Calculated properties

At the MACE-MPA-0 (machine-learned potential) level, Ga2PAs (space group R-3m) shows a V/N of 17.8 Å3/atom.

When Au (Fm-3m) is measured, the volume is 16.96 Å³/atom (diffraction). According to PET-OMat-S (machine-learned potential), 4H-Au has a V/N of 18.0 Å3/atom.

Experimentally, PtSi (Pnma) has a volume of 14.95 Å³/atom (diffraction). According to LDA, orthorhombic PtSi (space group Pnma) has a V/N of 14.7 Å3/atom.

At the PBE+D3 level, AlSrSiH (space group P3m1) shows a V/N of 18.8 Å3/atom.